With PBEsol+D3(BJ), we obtain for CaK2Se2 (No. 164) a theoretical smallest direct gap of 2.094 eV.
With HSE06, we obtain for CuLuO2 (No. 194) a theoretical smallest direct gap of 4.150 eV.
With MGGAC, we obtain for BrFeN3O3 (No. 186) (under 1 GPa) a theoretical smallest direct gap of 1.757 eV.
Calculations on Ge4SiC3 (Pmm2) (at 2 GPa) with HSE06 yield a theoretical smallest direct gap of 0.855 eV.
With rVV10, we obtain for C3H3BrN2O3 (No. 11) ((001) biaxial strain, ε = -0.5%) a theoretical smallest direct gap of 2.851 eV.
With PBE0-1/3, we obtain for As2BiLi12P (No. 44) (uniaxial strain ∥ [010]: -3.6%, transverse dimensions constant) a theoretical smallest direct gap of 3.057 eV.
With HSE06, we obtain for Cu2NbO6V (No. 146) (uniaxially strained by -1.5% along [0001]) a theoretical smallest direct gap of 1.930 eV, an energy relative to the unstrained cell of 1.145 meV/atom and a uniaxial stress, positive in tension of -1.619 GPa.
With HSEsol+SOC, we obtain for C8H8I4 (No. 14) a theoretical smallest direct gap of 3.533 eV and a hole mass (harmonic mean over directions) of 1.424 m_e.
With HSE06+D3, we obtain for TiSeS4 (P2/m) (-1.2% biaxial strain in the (100) plane) a theoretical smallest direct gap of 1.127 eV, a median energy of the optical transitions of 3.459 eV, an energy relative to the unstrained cell of 3.743 meV/atom and a mean in-plane stress, positive in tension of -2.186 GPa.
With PBEsol, we obtain for ordered Mg0.8Zn0.2S (No. 160) a theoretical smallest direct gap of 2.624 eV.
Calculations on Bi2NiRuTi2 (No. 122) ((001) biaxial strain, ε = +0.8%) with HSE06 yield a theoretical smallest direct gap of 0.828 eV, a hole mass (harmonic mean over directions) of 0.575 m_e, an energy relative to the unstrained cell of 1.737 meV/atom and a mean in-plane stress, positive in tension of 1.811 GPa.
With rVV10, we obtain for C4H10Cl2N10Zn (C2/c) (at 8 GPa) a theoretical smallest direct gap of 4.178 eV.
With HSE06, we obtain for tellurium(IV) oxide (TeO2) (No. 46) (+3% shear, axes [001] and [100]) a theoretical smallest direct gap of 4.012 eV. In experiments on unstrained TeO2 (alpha-TeO2 (paratellurite), P41212), the smallest direct gap is 3.79 eV (powder, diffuse reflectance spectroscopy).
With evGW@r2SCAN, we obtain for barium hexafluorostannate (BaSnF6) (No. 225) (+1.6% equibiaxial strain in (111), other strain components zero) a theoretical smallest direct gap of 11.79 eV.
With HSE06, we obtain for ordered Hg0.75Zn0.25Se0.75Te0.25 (No. 6) a theoretical smallest direct gap of 0.335 eV.
Calculations on AuBr2ClK2Rb2 (No. 10) with PBEsol yield a theoretical smallest direct gap of 3.223 eV.
Calculations on AsCd4In2N8P (No. 6) (in the unit cell of Zn4In2AsPN8) with mBEEF yield a theoretical smallest direct gap of 1.216 eV.
Calculations on C6H10ClNPbS2 (No. 2) with vdW-DF3-opt1 yield a theoretical smallest direct gap of 3.115 eV.
With HSEsol, we obtain for Br4Na2Zn (No. 65) a theoretical smallest direct gap of 4.389 eV.
With GW (G0W0 from r2SCAN), we obtain for Ba4ISbTe2 (No. 139) a theoretical smallest direct gap of 1.654 eV.
With HSE06, we obtain for Lu2O5Pb2 (No. 123) (in the unit cell of Ba2Lu2O5) a theoretical smallest direct gap of 1.415 eV, a hole mass (harmonic mean over directions) of 0.772 m_e, an elastic constant C11 of 77.92 GPa, an elastic constant C12 of 174.5 GPa, an elastic constant C13 of 49.41 GPa and an elastic constant C33 of 116.9 GPa.
With HSE12, we obtain for C2F2O4Xe (No. 12) (-4.5% equibiaxial strain in (100), other strain components zero) a theoretical smallest direct gap of 5.290 eV.
With HSE06, we obtain for BiNbSe4 (No. 52) a theoretical smallest direct gap of 0.221 eV.
With DD-PBE0, we obtain for Hf2O8SnZr (No. 111) a theoretical smallest direct gap of 5.907 eV and a median energy of the optical transitions of 10.54 eV.